First-principles data

We ran PBEsol on tetragonal Mn<sub>2</sub>CuAgIn<sub>8</sub> [P422, no. 89] and found that its magnetic moment per atom is 0.00 μ_B/atom.
In experiments on YCu2In (Fm-3m), the volume is 17.98 Å³/atom (diffraction). We ran PBE on Heusler YCu2In [Fm-3m] and found that its average volume per atom is 18.6 Å³ per atom.
When trigonal ordered CdS<sub>0.75</sub>Te<sub>0.25</sub> [P3m1, no. 156] (-1.2% biaxial strain in the (0001) plane) is calculated with PET-MAD-S 1.6 (machine-learned potential), the energy difference ΔE with respect to the unstrained lattice is 2.088 meV/atom and the mean in-plane normal stress in the tension-positive convention is -1.026 GPa.
When trigonal ordered CdS<sub>0.375</sub>Te<sub>0.625</sub> [P3m1, no. 156] (-1% uniaxial strain along [0001]) is calculated with PBEsol, the lattice constant a is 4.429 Å, the cell parameter along the c axis is 28.64 Å, the D<sub>calc</sub> is 5.577 g/cm^3, the mean nearest-neighbor separation is 2.647 Å, the shortest center-to-vertex distance in the Te coordination polyhedron is 2.763 Å and the largest Te–ligand distance in the first coordination shell is 2.810 Å.
When unstrained AlN (wurtzite, P63mc) is measured, the static permittivity is 9.14. We ran PBEsol on wurtzite AlN [P63mc] (+0.5% biaxial strain in the (0001) plane) and found that its static ε<sub>r</sub> is 8.7.
When monoclinic TiPt<sub>3</sub>Si<sub>3</sub>Ge [Pm, no. 6] is calculated with PET-MAD-S 1.6 (machine-learned potential), the frequency of the lowest Γ-point optical mode (negative values denote imaginary frequencies) is 61.31 cm⁻¹.
When HfZrS2Se2 [P-3m1] (+3% uniaxial strain along [1-100], other dimensions held) is calculated with HSE06@PBE, the calculated smallest direct gap is 1.600 eV.
As measured, unstrained WO3 (P21/c) has a band gap of 2.75 eV (crystalline). When cubic WO<sub>3</sub> [Pm-3m, no. 221] (+1.5% uniaxial strain along [111]) is calculated with GW (G0W0 from PBE), the calculated VBM–CBM gap is 0.86 eV.